Computed values

1. cubic AlNaCs2F6, -2% equibiaxial strain in (001): r²SCAN volume 15.7 Å³ per atom [experiment: unstrained AlNaCs2F6 (R-3m): volume 16.42 Å³/atom (diffraction)]